Task: estimate the DFT-r2SCAN result for the (0 1 0) surface plane of Bi1 Cu1 Se3 Sn1 (P21/m, No. 11) (8.1 Å film).
Answer: electron affinity χ 4.4 eV

Task: estimate the HISS+SOC result for the (11-20) surface of Hf2S (P-3m1) (10.3 Å film).
Answer: calculated energy band gap 0.0 eV

Task: estimate the DFT-r2SCAN result for a (11-20) film of SrLaZn2Si2 (about 8 Å thick (on the ordered crystal's own axes), with Gd for the outermost La).
Answer: magnetization M 0.7 μ_B/atom

Task: estimate the vdW-DF3-opt2 result for the (0 0 1) surface plane of Bi2 Ca1 O4 (C2/m, No. 12) (6.1 Å film).
Answer: VBM depth below vacuum 5.7 eV

Task: estimate the DFT-r2SCAN result for substitutional Mo on the Zr site (3-fold site) in Ge1 N2 Zr3 (P63/mmc, No. 194) (1 in 18).
Answer: energy of substitution 2.1 eV

Task: estimate the DFT-PBEsol result for the (1 0 0) surface plane of Co1 Si2 Ta2 (C2/m, No. 12) (8.4 Å film).
Answer: surface energy 2.8 J/m^2

Task: estimate the EAM (force field) result for Fe1 Ni1 Pd1 (I4mm, No. 107) (remark: without LO-TO splitting).
Answer: top zone-centre optical mode 252 cm^-1

In experiments on LaVO4 (P21/c), the volume is 13.90 Å³/atom (293 K, diffraction).
Q: What does DFT-r2SCAN give for lanthanum vanadate (LaVO4) (I41/a, No. 88)?
A: The volume is 13 Å^3/atom.

Q: What does DFT-PBEsol give for Al2 As2 B1 P1 (P3m1, No. 156)?
A: The hole effective mass (harmonic mean over directions) is 0.241 mₑ, the G_Hill is 45.94 GPa, the Hill Young's modulus EH is 116.8 GPa, the single-crystal elastic constant C11 is 138.4 GPa and the single-crystal elastic constant C12 is 50.77 GPa.

Task: estimate the DFT-PBEsol result for substitutional Pb on the Al site (next to 4 Ag and 8 Al) in Ag6 Al5 (Cm, No. 8) (1 in 15).
Answer: DOS within ~0.4 eV of EF 0.327 states/eV per atom

Q: What does DFT-PBEsol give for I3 Ni1 (P321, No. 150)?
A: The magnetization M is 0.1 μ_B/atom.

Q: What does DFT-PBEsol give for substitutional Sb on the Co site in FeSi-type cobalt monosilicide (1 in 16)?
A: The energy of substitution is 6.7 eV.

Q: What does MS0 give for substitutional Al on the Zn site (site 2 of 2) in Cd1 O4 Zn3 (R-3m, No. 166) (16.7% Al)?
A: The calculated E_LUMO − E_HOMO is 0.000 eV.

Q: What does DFT-HSE06 give for a neutral Ag-on-Pd antisite in Ag2 In4 La1 Pd1 (R-3m, No. 166) (32-atom cell)?
A: The DOS within ~0.4 eV of EF is 0.336 states/eV per atom.

Q: What does SevenNet-0 (machine-learned potential) give for Cu2 Li1 S4 Ta1 (P-42m, No. 111)?
A: The single-crystal elastic constant C44 is 6.24 GPa, the highest phonon frequency at q = 0 for the cell used in the calculation is 423.0 cm^-1, the VRH Poisson's ratio is 0.283, the polycrystalline P-wave velocity is 3.159 km s⁻¹, the isotropic aggregate VS is 1.739 km s⁻¹ and the Debye temperature from elastic constants is 201.8 K.

Q: What does DFT-HSE06 give for substitutional Se on the Te site (site 2 of 2) in Cd2 Mg2 S1 Te3 (C2, No. 5) (1 in 12)?
A: The a is 14.05 angstrom, the b lattice parameter is 6.294 angstrom, the c lattice constant is 6.298 angstrom, the ⟨dNN⟩ (dopant site, 4-fold coordination) is 2.679 angstrom and the atomic volume change ΔΩ/Ω0 is -1.347 %.

Q: What does DFT-HSE06 give for the (100) surface of Pt2CuGa (I4/mmm) (6.0 Å film) (remark: doubtful: it includes the strain energy of another functional's geometry)?
A: The surface energy is 1.7 J/m^2.

Q: What does DFT-r2SCAN give for Al1 Ga2 In1 N2 P2 (Pm, No. 6)?
A: The ρ_calc is 4.624 g/cm³, the mean nearest-neighbor separation is 2.062 angstrom, the a is 6.261 angstrom, the b lattice parameter is 3.609 angstrom, the c lattice constant is 11.98 angstrom and the conventional unit-cell parameter β is 99.88 degrees.

Q: What does PET-OMat-S (machine-learned potential) give for S1 Se1 Si4 Te2 Zr4 (I4mm, No. 107)?
A: The heat of formation is -1.0 eV/atom.

Task: estimate the optB88-vdW result for I4 Mn1 (P-1, No. 2) (remark: doubtful: the moment doesn't fit the electron count, so bands are partly filled on this k-mesh).
Answer: calculated E_LUMO − E_HOMO 0.000 eV

In the lab, In0.5Ga0.5N (alloy, wurtzite, P63mc) shows a band gap of 1.75 eV (film, 295 K, optical absorption).
Q: What does DFT (LDA) give for a neutral In-on-Ga antisite in Ga1 In1 N2 (R3m, No. 160) (28-atom cell)?
A: The calculated largest spacing between adjacent energy levels near the Fermi level is 0.205 eV and the calculated E_LUMO − E_HOMO is 0.205 eV.

Q: What does r2SCAN+rVV10 give for Ni substituting for Ir (next to 6 Ir, 4 Mg and 4 Zr) in MgZr2Ir3 (P4/mmm) (1 in 12)?
A: The energy of substitution is 1.1 eV.

Q: What does r2SCAN+SOC give for Au2 Pd1 Sb2 Sn2 (C2/m, No. 12) (remark: doubtful: it includes the strain energy of another functional's geometry)?
A: The heat of formation is -0.2 eV/atom.

Task: estimate the PBEsol+DMFT result for Ba1 Cu3 O4 (Pm-3n, No. 223).
Answer: maximum long-time d-shell magnetic moment in the paramagnetic phase 0.845 μB and maximum instantaneous local moment of a d shell 0.942 μB

Task: estimate the DFT-PBEsol result for the (1 0 0) surface plane of As2 Co2 Zr1 (P4/nmm, No. 129) (4.0 Å film).
Answer: mean nearest-neighbor separation 2.334 angstrom, slab thickness between the outermost nuclei 3.246 angstrom and shortest interatomic distance 2.301 angstrom

Q: What does r2SCAN+D3(BJ) give for the (11-20) surface plane of As5 B1 Ga2 In2 (R3m, No. 160) (6.0 Å film) (remark: doubtful: it includes the strain energy of another functional's geometry)?
A: The surface energy is 0.6 J/m^2.

Q: What does PET-OMat-S+D3(BJ) (machine-learned potential) give for Ge1 Pt1 S1 (Pca21, No. 29)?
A: The volume is 17 Å^3/atom.

Q: What does DFT-r2SCAN give for substitutional Au on the Ni site (site 4 of 4) in Al6 Co1 Ni4 Rh1 (Pmm2, No. 25) (1 in 8)?
A: The a is 2.944 angstrom, the b lattice parameter is 5.798 angstrom, the c lattice constant is 8.700 angstrom, the ⟨dNN⟩ (dopant site, 8-fold coordination) is 2.602 angstrom and the atomic volume change ΔΩ/Ω0 is 3.007 %.

Task: estimate the r2SCAN+rVV10 result for substitutional Pb on the Na site (next to 3 As, 1 Li and 2 Na) in As2 Cs2 Li1 Na3 (Pm, No. 6) (1 in 12) (remark: doubtful: the moment doesn't fit the electron count, so bands are partly filled on this k-mesh).
Answer: total spin moment per cell 0.750 μB and largest single-site spin moment (m_max) 0.140 μB

Q: What does r2SCAN+rVV10 give for Ti2ZrMoS8 (C2/m)?
A: The heat of formation is -1.4 eV/atom.

Q: What does TM give for the (1 1 0) surface plane of Mo1 O4 Zr1 (I41/amd, No. 141) (7.0 Å film)?
A: The VBM depth below vacuum is 3.7 eV.

Q: What does r2SCAN+D3(BJ) give for Hf2 Se3 Te3 Ti1 (P3m1, No. 156)?
A: The a is 3.787 angstrom and the c lattice constant is 19.48 angstrom.